DFT results

r2SCAN gives Al7RhTi8N16 (P-1) (remark: the magnetic order is undecided) a largest local moment of 0.26 μB, a saturation magnetisation μ_0M_s of 0.00 T, a magnitude of the spin polarization at the Fermi level of 0.00 % and an energy gain of the FM state over the most stable alternative spin configuration of -2 meV per magnetic atom.

r2SCAN gives orthorhombic BRh3 (No. 62) a largest local moment of 0.14 μB, a saturation magnetisation μ_0M_s of 0.11 T and a magnitude of the spin polarization at the Fermi level of 11 %.

r2SCAN+U predicts that triclinic Cu15GeMg8O32 (No. 1) (remark: the magnetic order is undecided) has a largest local moment of 0.67 μB, a saturation magnetisation μ_0M_s of 0.02 T and an energy gain of the FM state over the most stable alternative spin configuration of -1 meV per magnetic atom.

r2SCAN predicts that orthorhombic AsHfTi (No. 62) (remark: the magnetic order is undecided) has a largest local moment of 0.29 μB, a saturation magnetisation μ_0M_s of 0.00 T, a magnitude of the spin polarization at the Fermi level of 0.00 % and an energy gain of the FM state over the most stable alternative spin configuration of -1 meV per magnetic atom.

r2SCAN predicts that cubic BiFe15Ti16 (No. 225) has a largest local moment of 2.21 μB, a saturation magnetisation μ_0M_s of 0.24 T and a magnitude of the spin polarization at the Fermi level of 27 %.

r2SCAN predicts that monoclinic Cu6Ni5 (No. 12) (remark: the magnetic order is undecided) has a largest local moment of 0.48 μB, a saturation magnetisation μ_0M_s of 0.18 T, a magnitude of the spin polarization at the Fermi level of 58 % and an energy gain of the FM state over the most stable alternative spin configuration of 1 meV per magnetic atom.

r2SCAN predicts that rhombohedral Ba2MnO6Ti (No. 166) has a largest local moment of 2.51 μB, a saturation magnetisation μ_0M_s of 0.00 T and an energy gain of the FM state over the most stable alternative spin configuration of -11 meV per magnetic atom.

r2SCAN predicts that tetragonal Al5Mn3 (No. 123) has a largest local moment of 3.05 μB, a saturation magnetisation μ_0M_s of 0.00 T, a magnitude of the spin polarization at the Fermi level of 0.00 % and an energy gain of the FM state over the most stable alternative spin configuration of -19 meV per magnetic atom.

r2SCAN predicts that hexagonal FeGeSc (No. 189) has a largest local moment of 2.79 μB, a saturation magnetisation μ_0M_s of 0.00 T, a magnitude of the spin polarization at the Fermi level of 0.00 % and an energy gain of the FM state over the most stable alternative spin configuration of -9 meV per magnetic atom. When it is measured, the ordered moment is 0.53 μB (for Fe, at 4 K, by neutron diffraction, on a single crystal).

r2SCAN predicts that Cd16Be7MoO24 (Pm) (remark: the magnetic order is undecided) has a largest local moment of 0.92 μB, a saturation magnetisation μ_0M_s of 0.04 T, a magnitude of the spin polarization at the Fermi level of 1 % and an energy gain of the FM state over the most stable alternative spin configuration of 0.0 meV per magnetic atom.

r2SCAN gives Hf2TaMn3 (P63/mmc) a largest local moment of 2.87 μB, a saturation magnetisation μ_0M_s of 0.00 T, a magnitude of the spin polarization at the Fermi level of 0.00 % and an energy gain of the FM state over the most stable alternative spin configuration of -45 meV per magnetic atom.

r2SCAN predicts that hexagonal GdPbPd (No. 189) (remark: the magnetic order is undecided) has a largest local moment of 7.11 μB, a saturation magnetisation μ_0M_s of 0.00 T, a magnitude of the spin polarization at the Fermi level of 0.00 % and an energy gain of the FM state over the most stable alternative spin configuration of -2 meV per magnetic atom.